{"compound": "Bi₅Ba", "space_group": "Immm, orthorhombic", "system": "(100) facet, 5.1 Å film", "method": "GGA-PBEsol", "remark": "doubtful", "WF [eV]": 3.6}
{"compound": "AlCuCr", "space_group": "P4/nmm, tetragonal", "system": "(001) facet, 8.4 Å film", "method": "r2SCAN+rVV10", "WF [eV]": 4.9}
{"compound": "Zn₂Ni₂Ge", "space_group": "P3̄m1, trigonal", "system": "(101̄0) facet, 6.8 Å film", "method": "HSE06 hybrid DFT", "WF [eV]": 4.3}
{"compound": "HfCo6Zn5", "space_group": "Cmmm", "system": "(010) surface, 6.1 Å film", "method": "GGA-PBEsol", "WF [eV]": 4.8}
{"compound": "Fe2Mo", "space_group": "P63/mmc", "system": "(10-10) surface, 8.0 Å film", "method": "GGA-PBEsol", "WF [eV]": 4.5}
{"compound": "NiRuW₂", "system": "slab model of the (100) surface, about 8 Å thick ({110} on the underlying tetragonal axes), with Ir for the outermost Ni", "method": "HSE06 hybrid DFT", "WF [eV]": 4.9}
{"compound": "Pt₂Rh₅", "space_group": "I4/mmm, tetragonal", "system": "(100) facet, 4.0 Å film", "method": "BLYP", "WF [eV]": 4.1}
{"compound": "InPd₇Sb₂", "space_group": "I4/mmm, tetragonal", "system": "(100) facet, 4.0 Å film", "method": "GGA-PBEsol", "WF [eV]": 4.8}
{"compound": "Mo₄W₂TaTi₂", "space_group": "C2/m, monoclinic", "system": "(100) facet, 12.7 Å film", "method": "r2SCAN+SOC", "WF [eV]": 4.2}
{"compound": "Pd₄InSb₃", "space_group": "Imm2, orthorhombic", "system": "(010) facet, 16.8 Å film", "method": "GGA-PBEsol", "WF [eV]": 4.8}
{"compound": "Sc4Co", "space_group": "I4/m", "system": "(101) surface, 11.9 Å film", "method": "DFT-LDA", "WF [eV]": 3.1}
{"compound": "InPd₂Ti", "space_group": "P6₃/mmc, hexagonal", "system": "(101̄0) facet, 11.4 Å film", "method": "HSE06 hybrid DFT", "WF [eV]": 4.3}
{"compound": "Sc5GeS4", "space_group": "I4/m", "system": "(110) surface, 11.7 Å film", "method": "GGA-PBEsol", "WF [eV]": 2.8}
{"compound": "La5AgZn4", "space_group": "P4/mmm", "system": "(110) surface, 7.9 Å film", "method": "HSE12s", "remark": "doubtful: the cells may differ in a second way, such as a distortion that only some of them made, so their differences needn't come from the stated change", "WF [eV]": 3.1}
{"compound": "MoWGe₂Si₂", "space_group": "Amm2, orthorhombic", "system": "(010) facet, 9.2 Å film", "method": "r2SCAN+SOC", "WF [eV]": 4.3}
{"compound": "LaYPt2", "space_group": "Amm2", "system": "(110) surface, 10.2 Å film", "method": "r2SCAN meta-GGA", "WF [eV]": 3.1}
{"compound": "Rh2In5", "space_group": "C2/m", "system": "(001) surface, 14.3 Å film", "method": "DFT-LDA", "WF [eV]": 4.0}
{"compound": "NbTi₂Ge₂", "space_group": "P4/mbm, tetragonal", "system": "(100) facet, 10.2 Å film", "method": "r2SCAN meta-GGA", "WF [eV]": 4.1}
{"compound": "Ti₂CF₂ MXene", "system": "two-dimensional crystal, 1 layer", "method": "mBEEF", "WF [eV]": 4.9}
{"compound": "ScMnGe", "space_group": "I4/mmm", "system": "(001) surface, 13.4 Å film", "method": "r2SCAN meta-GGA", "remark": "doubtful", "WF [eV]": 2.8}
{"compound": "PtAu4", "space_group": "I4/m", "system": "(101) surface, 6.9 Å film", "method": "r2SCAN meta-GGA", "WF [eV]": 5.3}
{"compound": "BaPtZn", "space_group": "P63/mmc", "system": "(11-20) surface, 6.6 Å film", "method": "r2SCAN meta-GGA", "WF [eV]": 2.9}
{"compound": "Fe", "space_group": "Fm3̄m, cubic", "system": "(001) facet, 3.4 Å film", "measured": "Fe (Im-3m): work function 4.67 eV ((001) face)", "method": "GGA-PBEsol", "WF [eV]": 4.9}
{"compound": "CoScGe", "system": "slab model of the (101̄0) surface, about 11 Å thick (on the ordered crystal's own axes), with Ti for the outermost Sc", "method": "DFT-LDA", "remark": "doubtful", "WF [eV]": 4.1}